Computed values

## silver difluoride (AgF2) in Immm, under biaxial strain of +4.5% in the (010) plane, other dimensions fixed
vdW-DF-cx results
density of states N(E) averaged over approximately E_F ± 0.2 eV: 0.817 states/eV per atom
Fermi velocity averaged over the Fermi surface: 1.615 10⁵ m/s
E(ε) − E(0): 28.03 meV/atom
avg. in-plane stress (+ = tension): 6.531 GPa

## intermetallic AuPbBi in P3m1
PET-OMat-S (machine-learned potential) results
mean atomic volume: 31 Å³/atom

## intermetallic Mg5Zn in Amm2, ε_biax = +1% in the (100) plane
HISS results
mean atomic volume: 22 Å³/atom

## intermetallic Ir7RhNi2 in P3m1
optB86b-vdW results
remark: doubtful: the average over energy may be far from the value at the Fermi level itself, and can even change the other way
density of states N(E) averaged over approximately E_F ± 0.2 eV: 1.408 states/eV per atom

## WTiCSi in R3m
revTPSS results
density of states N(E) averaged over approximately E_F ± 0.2 eV: 0.733 states/eV per atom
Fermi velocity averaged over the Fermi surface: 3.737 10⁵ m/s

## MoAl5 in P6322
PET-OMAD-S (machine-learned potential) results
energy relative to the P321 phase: 1.18 meV/atom

## NiAgSn6 in P3
PET-OMat-S (machine-learned potential) results
Hill shear modulus: 4.61 GPa
E_Hill: 13.45 GPa
highest phonon frequency at q = 0 for the cell used in the calculation: 213.5 cm^-1
energy relative to the R-3 ordering: 13.03 meV/atom
Voigt-Reuss-Hill Poisson ratio ν_VRH: 0.457
isotropic aggregate V_P: 2.812 km s⁻¹

## VPtSe3Te in Cm
rev-vdW-DF2 results
total magnetic moment per atom: 0.1 μB per atom

## Lu2Pb2O7 in Fd-3m, on the lattice of Lu2Ru2O7
hybrid DFT (HSE06) results
lowest photon energy hν with α ≥ 10 μm⁻¹: 4.319 eV
power reflection coefficient at 589 nm: 13.62 %
real refractive index (589 nm): 2.170
k at 589 nm: 0.000
real refractive index (193 nm): 2.286
k at 193 nm: 0.660

## ThZrTiO6 in Cm
DFT (r2SCAN) results
hole eff. mass (directional harmonic avg.): 1.587 m0

## Rb3CoH6 in Fm-3m, at 3 GPa
DFT-PBEsol results
median photon energy hν for optical transitions: 6.639 eV

## Sc4PtNi2In in R-3m
MACE-MPA-0 (machine-learned potential) results
mean atomic volume: 18 Å³/atom

## strontium zirconium oxide Sr2Zr3O8 in C2/m
MACE-MPA-0 (machine-learned potential) results
lowest zone-center optical phonon frequency (negative if imaginary): 88.21 cm^-1

## BaV2SnO6 in P4/mmm
DFT (r2SCAN) results
calculated density: 6.369 g/cc
mean nearest-neighbour distance: 2.097 angstrom
length of lattice vector a: 3.898 angstrom
unit-cell edge length c: 7.788 angstrom
⟨d_NN⟩ (V site, 6-fold coordination): 1.948 angstrom

## intermetallic CoIn2 in Fddd, under 5 GPa pressure
DFT-PBEsol results
mean atomic volume: 17 Å³/atom
experiment: CoIn2 (Fddd) at ambient pressure: volume = 18.46 Å³/atom (diffraction)

## AgBC4As4 in P-43m
DFT (LDA) results
electron band mass: 1.33 m0

## intermetallic TaCo in Immm
DFT-PBEsol results
bulk modulus K: 249 GPa

## Nb2MoWS6Se2 in P1, -3% biaxial strain in the (001) plane
rev-vdW-DF2 results
density of states N(E) averaged over approximately E_F ± 0.4 eV: 0.506 states/eV per atom
E(ε) − E(0): 16.36 meV/atom
avg. in-plane stress (+ = tension): -4.720 GPa

## zirconium niobium palladium antimonide ZrNbPd12Sb2 in I4/mmm
DFT (r2SCAN) results
E_f: -0.5 eV atom⁻¹

## bismuth trisulfide (Bi2S3) in P31c, ε_biax = -1.6% in the (0001) plane
DFT-PBEsol results
mean atomic volume: 24 Å³/atom
experiment: unstrained Bi2S3 (Pnma): volume = 25.35 Å³/atom (diffraction)

## cerium rhodium germanide Ce2RhGe in P2_1/m
DFT-PBEsol results
calculated density: 8.512 g/cc
mean nearest-neighbour distance: 2.769 angstrom
length of lattice vector a: 5.844 angstrom
b: 4.017 angstrom
unit-cell edge length c: 7.999 angstrom
lattice angle β of the conventional cell: 108.7 °

## MnFe2Sn in P4/mmm
optB86b-vdW results
total magnetic moment per atom: 0.3 μB per atom
experiment: MnFe2Sn (P63/mmc): saturation moment per atom = 1.468 μB (polycrystal, 10 K)

## ordered InP0.4As0.4Sb0.2 in R3m
GFN1-xTB (tight binding) results
mean atomic volume: 29 Å³/atom

## intermetallic NpGa3 in P4/mmm
PBEsol+SOC results
remark: not the ground state
density of states N(E) averaged over approximately E_F ± 0.4 eV: 1.462 states/eV per atom
largest atomic spin magnetic moment: 3.018 μB
maximum absolute site-resolved orbital moment m_orb: 2.964 μB
experiment: NpGa3 (Pm-3m): ordered moment = 1.5 μB (for Np, Mössbauer spectroscopy)